With SevenNet-l3i5 (machine-learned potential), we obtain for cubic LaInF6 (Fm-3m, cubic) a cell volume per atom of 21.8 Å^3/atom.
With AM05, we obtain for cubic trivanadium silicide (V3Si) (Pm-3m, cubic) a cell volume per atom of 12.7 Å^3/atom. Experiment gives V3Si (Pm-3n) a volume of 13.15 Å³/atom (diffraction).
With SevenNet-l3i5 (machine-learned potential), we obtain for orthorhombic LuPt (Cmcm, orthorhombic) a cell volume per atom of 21.1 Å^3/atom.
Calculations on monoclinic ScHfTi2N4 (P2/m, monoclinic) with GGA-PBEsol yield a cell volume per atom of 10.2 Å^3/atom.
With PET-OMat-S (machine-learned potential), we obtain for tetragonal Mn3MoRu2 (P4/mmm, tetragonal) a cell volume per atom of 13.6 Å^3/atom.
Calculations on orthorhombic ordered Si0.5Ge0.5 (Amm2, orthorhombic) with PET-OMat-S (machine-learned potential) yield a cell volume per atom of 22.0 Å^3/atom.
Calculations on Ta2C (P-31m) with r2SCAN meta-GGA yield a cell volume per atom of 13.8 Å^3/atom. In the lab, Ta2C (P-3m1) shows a volume of 13.77 Å³/atom (293 K, diffraction).
With r2SCAN+D3(BJ), we obtain for ZrAuCl6 (P-1) (-2% biaxial strain in the (010) plane) a cell volume per atom of 24.6 Å^3/atom.
Calculations on tetragonal CuPt4 (I4/m, tetragonal) with EAM (force field) yield a cell volume per atom of 14.1 Å^3/atom.
Calculations on orthorhombic Al2STe2 (Imm2, orthorhombic) with r2SCAN meta-GGA yield a cell volume per atom of 29.6 Å^3/atom.
With r2SCAN meta-GGA, we obtain for rhombohedral LaPtCuGa (R3m, rhombohedral) a cell volume per atom of 20.4 Å^3/atom.
With PET-OMat-S (machine-learned potential), we obtain for In6P3AsSb2 (P3m1) (-1.5% uniaxial strain along [1-100]) a cell volume per atom of 30.0 Å^3/atom.